DFT results

crystal & symmetry & system & theory & remark & result & observed \\
\hline
InGaNAs & Pm & +1% uniaxial strain along [010], other dimensions held & PBE+D4 & - & mean density of states in a window of roughly ±0.2 eV centred on E$_F$ 0.098 states/eV per atom & - \\
fcc metallic lead & - & - & GGA-PBEsol & - & mean density of states in a window of roughly ±0.2 eV centred on E$_F$ 0.491 states/eV per atom; mean Fermi velocity ⟨v$_F$⟩ 14.28 10⁵ m/s; Hill shear modulus 12.02 GPa; E$_{Hill}$ 33.28 GPa; elastic stiffness coefficient c$_{11}$ 55.71 GPa; elastic stiffness coefficient c$_{12}$ 44.02 GPa & shear modulus 5.5 GPa (293 K), Young's modulus 16 GPa (fcc, 298 K), C11 48 GPa (single crystal, 298 K), C12 42.3 GPa (at room temperature, on a single crystal) \\
Zr2VRu3Si3 & Amm2 & - & GGA-PBEsol & - & mean density of states in a window of roughly ±0.2 eV centred on E$_F$ 0.652 states/eV per atom; DOS spin polarization near E$_F$ 9.33 %; largest single-site spin moment (m$_{max}$) 0.678 Bohr magnetons & - \\
HgBa$_2$CuO$_4$ & P4/mmm & -1.5% (001) biaxial strain & LDA & - & mean density of states in a window of roughly ±0.2 eV centred on E$_F$ 0.126 states/eV per atom; E$_{strain}$ 4.845 meV per atom; average of the two in-plane principal stresses (tension taken as positive) -3.042 GPa & - \\
Co3PtSi4 & R3 & +1.12% shear strain between [11-20] and [0001] & r²SCAN & - & mean density of states in a window of roughly ±0.2 eV centred on E$_F$ 0.415 states/eV per atom & - \\
ScVCd & I4mm & - & LDA & - & mean density of states in a window of roughly ±0.2 eV centred on E$_F$ 0.770 states/eV per atom; mean Fermi velocity ⟨v$_F$⟩ 2.573 10⁵ m/s & - \\
Ga$_3$AlN$_2$P$_2$ & P3m1 & +2% (11-20) biaxial strain, out-of-plane dimension fixed & GGA-PBEsol & - & mean density of states in a window of roughly ±0.2 eV centred on E$_F$ 0.096 states/eV per atom; E$_{strain}$ 9.710 meV per atom; average of the two in-plane principal stresses (tension taken as positive) 4.928 GPa & - \\
Tb3Al & Pm-3m & +2% uniaxial strain along [111], other dimensions held & GGA-PBE & - & mean density of states in a window of roughly ±0.2 eV centred on E$_F$ 4.279 states/eV per atom; mean Fermi velocity ⟨v$_F$⟩ 0.757 10⁵ m/s; DOS spin polarization near E$_F$ -72.73 %; largest single-site spin moment (m$_{max}$) 5.737 Bohr magnetons; E$_{strain}$ 2.855 meV per atom; applied uniaxial stress (σ > 0 for tension) 1.653 GPa & - \\
L12 Ag$_3$In & - & +0.5% (110) biaxial strain & GGA-PBEsol & - & mean density of states in a window of roughly ±0.2 eV centred on E$_F$ 0.290 states/eV per atom; mean Fermi velocity ⟨v$_F$⟩ 12.40 10⁵ m/s; E$_{strain}$ 0.469 meV per atom; average of the two in-plane principal stresses (tension taken as positive) 0.825 GPa & - \\
Nb$_2$VN$_3$ & Immm & - & GGA-PBE & - & mean density of states in a window of roughly ±0.2 eV centred on E$_F$ 0.574 states/eV per atom; DOS spin polarization near E$_F$ 20.22 %; largest single-site spin moment (m$_{max}$) 0.972 Bohr magnetons & - \\
NbSSe & P-6m2 & +0.5% uniaxial strain along [1-100] & PBE+D3(BJ) & doubtful: the differences between the cells may be largely numerical noise or rounding & mean density of states in a window of roughly ±0.2 eV centred on E$_F$ 0.900 states/eV per atom & - \\
Pt & Fm-3m & - & r²SCAN & - & mean density of states in a window of roughly ±0.2 eV centred on E$_F$ 1.747 states/eV per atom; mean Fermi velocity ⟨v$_F$⟩ 4.293 10⁵ m/s & - \\
Ta$_2$NbSi$_6$ & C222 & - & SCAN & - & mean density of states in a window of roughly ±0.2 eV centred on E$_F$ 0.340 states/eV per atom & - \\
MnFeCo$_2$Ni$_4$ & Pmm2 & +0.5% [001] uniaxial strain & GGA-PBEsol & - & mean density of states in a window of roughly ±0.2 eV centred on E$_F$ 1.083 states/eV per atom; DOS spin polarization near E$_F$ -5.12 %; largest single-site spin moment (m$_{max}$) 2.735 Bohr magnetons; E$_{strain}$ 0.134 meV per atom; applied uniaxial stress (σ > 0 for tension) 0.866 GPa & - \\
AgNaO & P4/mmm & - & revPBE & doubtful & mean density of states in a window of roughly ±0.2 eV centred on E$_F$ 0.081 states/eV per atom & - \\
NiCoSi$_4$ & R-3m & - & GGA-PBE & - & mean density of states in a window of roughly ±0.2 eV centred on E$_F$ 0.188 states/eV per atom & - \\
tantalum mononitride (TaN) & P6$_3$/mmc & - & GGA-PBE & - & mean density of states in a window of roughly ±0.2 eV centred on E$_F$ 0.169 states/eV per atom; mean Fermi velocity ⟨v$_F$⟩ 4.043 10⁵ m/s & - \\
Hf4ZrC4O & R3m & +1.6% uniaxial strain along [1-100], other dimensions held & optB88-vdW & - & mean density of states in a window of roughly ±0.2 eV centred on E$_F$ 0.278 states/eV per atom & - \\
TiMo$_3$Se$_4$Te$_4$ & - & isolated sheet & r²SCAN & - & mean density of states in a window of roughly ±0.2 eV centred on E$_F$ 0.353 states/eV per atom & - \\
RbTl2Bi & Fm-3m & - & PW91 & - & mean density of states in a window of roughly ±0.2 eV centred on E$_F$ 0.182 states/eV per atom; mean Fermi velocity ⟨v$_F$⟩ 5.660 10⁵ m/s & - \\
rock-salt TiN & Fm-3m & - & WC & - & mean density of states in a window of roughly ±0.2 eV centred on E$_F$ 0.407 states/eV per atom; mean Fermi velocity ⟨v$_F$⟩ 7.268 10⁵ m/s & - \\
HfV$_3$Si$_4$ & Pmm2 & - & GGA-PBE & - & mean density of states in a window of roughly ±0.2 eV centred on E$_F$ 0.615 states/eV per atom & - \\
hcp tantalum metal & - & - & PBEsol+SOC & - & mean density of states in a window of roughly ±0.2 eV centred on E$_F$ 1.290 states/eV per atom; mean Fermi velocity ⟨v$_F$⟩ 4.670 10⁵ m/s & - \\
MnP-type nickel monosilicide & Pnma & - & r²SCAN & - & mean density of states in a window of roughly ±0.2 eV centred on E$_F$ 0.274 states/eV per atom & - \\
Zn$_2$FeSi & Fm-3m & external pressure of 12 GPa & GGA-PBE & - & mean density of states in a window of roughly ±0.2 eV centred on E$_F$ 0.826 states/eV per atom; DOS spin polarization near E$_F$ -57.29 %; largest single-site spin moment (m$_{max}$) 1.496 Bohr magnetons & - \\
hcp tin & P6$_3$/mmc & external pressure of 1.5 GPa & r²SCAN & - & mean density of states in a window of roughly ±0.2 eV centred on E$_F$ 0.477 states/eV per atom & - \\
WMo$_3$C$_4$ & Pmm2 & +2.4% (001) biaxial strain & LDA & - & mean density of states in a window of roughly ±0.2 eV centred on E$_F$ 0.210 states/eV per atom & - \\
SnSi$_3$C$_2$Ge$_2$ & Cmm2 & - & GGA-PBE & - & mean density of states in a window of roughly ±0.2 eV centred on E$_F$ 0.225 states/eV per atom & - \\
corundum-type titanium sesquioxide & R-3c & - & GGA-PBE & doubtful & mean density of states in a window of roughly ±0.2 eV centred on E$_F$ 0.417 states/eV per atom & - \\
Nb$_2$CPb & P6$_3$/mmc & - & LAK & - & mean density of states in a window of roughly ±0.2 eV centred on E$_F$ 0.420 states/eV per atom & - \\
LaCoPtSi$_2$ & I-4m2 & - & GGA-PBE & - & mean density of states in a window of roughly ±0.2 eV centred on E$_F$ 0.549 states/eV per atom; DOS spin polarization near E$_F$ 18.11 %; largest single-site spin moment (m$_{max}$) 0.854 Bohr magnetons & - \\
Hf$_2$ZrVSi$_4$ & Pmmm & external pressure of 12 GPa & r²SCAN & - & mean density of states in a window of roughly ±0.2 eV centred on E$_F$ 0.509 states/eV per atom & - \\